{"formula": "potassium calcium trifluoride (KCaF3)", "sg": "R3c", "xc": "PBE0", "average volume per atom [Å³ per atom]": 17.1}
{"formula": "lanthanum(III) oxide (La2O3)", "sg": "Pnma", "experimental value": "La2O3 (P-3m1): density = 6.51 g/cm³ (theoretical full density)", "xc": "PBEsol", "density [g/cm3]": 7.02}
{"formula": "mercuric bromoiodide (HgIBr)", "sg": "Pmn2_1", "xc": "r²SCAN+rVV10", "net magnetization [μB/atom]": 0.00}
{"formula": "TlFeF6", "sg": "R-3", "xc": "r²SCAN+U", "net magnetization [μB/atom]": 0.00}
{"formula": "NaMnInS3", "sg": "Cmcm", "xc": "r2SCAN", "average volume per atom [Å³ per atom]": 22.0}
{"formula": "Li2NiH6", "sg": "Fm-3m", "xc": "r2SCAN", "computed direct gap Eg^dir [eV]": 3.52}
{"formula": "CaSO4", "sg": "Cmcm", "case": "no spin", "xc": "PBE", "computed direct gap Eg^dir [eV]": 6.39}
{"formula": "SrCaPb", "sg": "Pnma", "experimental value": "volume = 35.84 Å³/atom (diffraction)", "xc": "r2SCAN", "average volume per atom [Å³ per atom]": 35.6}
{"formula": "hausmannite (trimanganese tetroxide)", "experimental value": "volume = 11.21 Å³/atom (diffraction)", "xc": "r²SCAN+U+rVV10", "average volume per atom [Å³ per atom]": 11.2}
{"formula": "CaHfTa2N5", "sg": "Cmcm", "case": "non-spin-polarized", "xc": "PBE", "computed E_gap [eV]": 0.00}
{"formula": "InCrCl3", "sg": "Cc", "xc": "r²SCAN+U+rVV10", "largest altermagnetic splitting between spin-up and spin-down bands [eV]": 0.22, "avg. altermagnetic splitting ΔE_avg [eV]": 0.064, "energy by which the lowest altermagnetic ordering is favored over its best non-AM competitor [meV per magnetic atom]": 16.3}
{"formula": "Ni5TiO2F10", "sg": "P-42_1m", "xc": "r²SCAN+U", "average volume per atom [Å³ per atom]": 11.0}
{"formula": "YTa3C4", "sg": "P4/mmm", "xc": "r2SCAN", "modulus of rigidity (G) [GPa]": 202.6, "Young's modulus [GPa]": 488}
{"formula": "chalcopyrite ZnGeSb2", "sg": "I-42d", "xc": "r2SCAN", "formation enthalpy [eV/atom]": -0.06}
{"formula": "TlCrCl3", "sg": "I4/mcm", "xc": "r²SCAN+U", "computed direct gap Eg^dir [eV]": 0.23}
{"formula": "RbTlCl4", "sg": "I4_1/a", "xc": "PBE", "average volume per atom [Å³ per atom]": 36.1}
{"formula": "KMn2O3", "sg": "Cmc21", "xc": "r²SCAN+U", "maximum atomic magnetic moment μ_max [Bohr magnetons]": 3.67, "magnetisation μ0M [T]": 1.15, "Fermi-level spin polarization magnitude [%]": 100, "E(lowest non-FM order) − E(FM) [meV per magnetic atom]": 7}
{"formula": "YCd3", "sg": "Fm-3m", "xc": "r2SCAN", "computed E_gap [eV]": 0.00}
{"formula": "YbOsSi2", "sg": "Cmcm", "xc": "r2SCAN", "formation enthalpy [eV/atom]": -0.57}
{"formula": "Rh3Pt6B", "sg": "R3m", "xc": "r2SCAN", "average volume per atom [Å³ per atom]": 14.0}
{"formula": "KEuMn2O6", "sg": "P4/mmm", "xc": "r2SCAN", "maximum atomic magnetic moment μ_max [Bohr magnetons]": 6.07, "Fermi-level spin polarization magnitude [%]": 98}
{"formula": "AgZn2GaTe4", "sg": "Pmn21", "xc": "HSE06", "computed direct gap Eg^dir [eV]": 1.73}
{"formula": "Hg2GeTe4", "sg": "I-42m", "xc": "r²SCAN+rVV10", "modulus of rigidity (G) [GPa]": 12, "Young's modulus [GPa]": 31}
{"formula": "BC2N", "sg": "Pmm2", "xc": "r²SCANh", "average volume per atom [Å³ per atom]": 5.8}